DFT results

* VCr$_{5}$Co$_{4}$ in P4/mmm: PBEsol density of states within about 0.2 eV of the Fermi level 0.929 states/eV per atom, spin polarisation near the Fermi level 53.90 %, largest spin moment on one atom 1.662 μB
* galena (PbS) in Fm-3m: r2SCAN Poisson's ratio (Hill average) 0.266, longitudinal speed of sound in a polycrystal 3.686 km/s, transverse speed of sound in a polycrystal 2.082 km/s, elastic Debye temperature 230.8 K [experimental value: Poisson's ratio 0.267 (isotropic-solid value), longitudinal speed of sound 3450 m/s (300 K, ultrasonic pulse-echo), transverse speed of sound 2.05 km/s (from the shear modulus and density), Debye temperature 229 K (rock salt, 300 K)]
* GaAl$_{2}$B$_{3}$N$_{6}$ in P3m1, shear strain of +1.5% between the [11-20] and [1-100] directions: mBJ mean electron mass 0.70 electron masses
* zinc-blende GaN in F-43m: PBEsol hole mass (harmonic mean over directions) 0.353 m_e [experimental value: GaN (P63mc): hole mass 0.6 m_e (density-of-states)]
* ordered InTe$_{0.375}$Se$_{0.375}$S$_{0.25}$ in Pm, (001)-plane biaxial strain: -1%: PBE+D3(BJ) energy relative to the unstrained cell 1.389 meV/atom, mean in-plane stress, positive in tension -0.717 GPa
* CaPb$_{2}$Sb$_{2}$ in I4/mmm, at a pressure of 4 GPa: PET-OMat-S (machine-learned potential) volume 30.4 Å³ per atom
* In$_{2}$GaAsBi$_{2}$ in P3m1, at a pressure of 2 GPa: r2SCAN calculated band gap 0.00 eV
* Pb$_{3}$ZnSSe$_{3}$ in R3m: rev-vdW-DF2 volume 32.6 Å³ per atom